DFT results

Hf2 Mo1 Si2(100) surface (space group P4/mbm, no. 127), 13.2 Å thick by OFR2 -> N(E) within ~0.2 eV of EF 0.648 states/eV per atom
La2 Ni1 Sn4(110) surface (space group Amm2, no. 38), 4.8 Å thick by HSE06 hybrid DFT (remark: doubtful: it includes the strain energy of another functional's geometry) -> surface energy σ 1.0 J/m2
Mg1 Pt1 Si1 (space group Pnma, no. 62), substitutional Sn impurity at the Si site, 1/16 substitution by r2SCAN meta-GGA -> N(E) within ~0.4 eV of EF 0.282 states/eV per atom
Pt9Zn2Sn (space group P4/mmm), neutral Zn vacancy, 24-atom cell, from the pure elements by r2SCAN+SOC (remark: doubtful: it includes the strain energy of another functional's geometry) -> formation enthalpy 2.3 eV
Fe8 Pt1 (space group I4/mmm, no. 139) by MEAM (force field) -> lowest optical-branch frequency at the BZ center (negative for an imaginary mode) 132.0 cm⁻¹
CuIn2AsSe2 (space group I-4m2), Sb substituting for Se, 1 in 10 by SOGGA -> substitution energy 1.4 eV
CaIrNiP2 (space group I-4m2), Te substituting for P, 1 in 10 by r2SCAN+rVV10+SOC -> N(E) within ~0.4 eV of EF 0.453 states/eV per atom
PbHfO3 (space group R3c) by vdW-DF-cx -> calculated maximum gap around the Fermi energy 3.017 eV, calculated energy separation between the highest filled and lowest empty states 3.017 eV [measured: PbHfO3 (perovskite, Pbam): band gap = 3.4 eV (optical measurement)]
Ba2 Pd1 Sr2 (space group P4/mmm, no. 123), neutral Pd vacancy, 30 atoms per supercell, pure elements as reference by r2SCAN+SOC (remark: doubtful: it includes the strain energy of another functional's geometry) -> formation enthalpy 1.2 eV
TaNbIn (space group I4mm), (100) surface, 5.2 Å film by r2SCAN meta-GGA -> average nearest-neighbor distance 2.734 Å, distance between the top and bottom atomic planes of the slab 3.932 Å, separation of the closest pair of atoms 2.646 Å
Ge1 S2 (space group Pc, no. 7) by DD-r2SCANH -> calculated maximum gap around the Fermi energy 4.278 eV, calculated energy separation between the highest filled and lowest empty states 4.278 eV [measured: Ge1 S2 (phase not stated): band gap = 3.4 eV]
Ge1 S1 Se3 Sn1 (space group Cm, no. 8), 2D form, layer number N = 1 by DFT-LDA -> calculated direct gap Eg,dir 0.314 eV
Au4 Ti3 (space group I4/mmm, no. 139) by r2SCAN meta-GGA -> cell length a 3.371 Å, lattice parameter c 20.75 Å
Ba2 O6 Sc1 Zr1 (space group Fm-3m, no. 225), substitutional Hf impurity at the Zr site, 1/4 substitution by r2SCAN+rVV10 -> substitution energy -0.3 eV
S4 Sn1 Te1 (space group Pmn21, no. 31), substitutional In impurity at the Te site, 1/4 substitution by DSH -> calculated energy separation between the highest filled and lowest empty states 0.000 eV
Ag5 Cu2 (space group R-3m, no. 166) by EAM (force field) (remark: without LO-TO splitting) -> highest phonon wavenumber at q = 0 (without LO–TO splitting) 231 cm⁻¹
antiperovskite Sr3SnO (space group Pm-3m), Se substituting for Sn, 1 in 8 by DFT (PBEsol) (remark: doubtful) -> substitution energy -0.2 eV
Mg1 Ni3 (space group C2/m, no. 12), substitutional Cd impurity at the Mg site (20-fold site), 1/9 substitution by r2SCAN meta-GGA -> cell length a 8.195 Å, unit-cell parameter b 4.733 Å, lattice parameter c 8.271 Å, average distance from the impurity site to the 20 nearest atoms 3.003 Å, per-atom volume change ΔV/V0 0.232 %
Cr1 Fe2 Rh1 (space group I4/mmm, no. 139) by DFT (PBEsol) (remark: doubtful) -> lowest optical-branch frequency at the BZ center (negative for an imaginary mode) 176.3 cm⁻¹
Ba2 Fe1 Nb1 O6 (space group Fm-3m, no. 225) by HSE06 hybrid DFT (remark: not the ground state) -> calculated E_gap 2.7 eV
Zr4InC2S (space group P-6m2) by r2SCAN meta-GGA -> N(E) within ~0.4 eV of EF 0.250 states/eV per atom
As1 P1 Sr2 Zn1 (space group P21/m, no. 11) by DFT (PBEsol) -> direction-averaged hole mass mh (harmonic mean) 0.151 m₀, G_Hill 17.78 GPa, Young's modulus (Voigt–Reuss–Hill average) 46.47 GPa, ν_VRH 0.306, polycrystalline longitudinal sound velocity 3.857 km s⁻¹
Ca2Au3Zn4Sn (space group C222), In substituting for Au (8-fold site), 1 in 9 by r2SCAN+rVV10 -> substitution energy 0.5 eV
Ni2 Pd5(100) surface (space group I4/mmm, no. 139), 4.0 Å thick by DFT (PBEsol) -> calculated E_gap 0.0 eV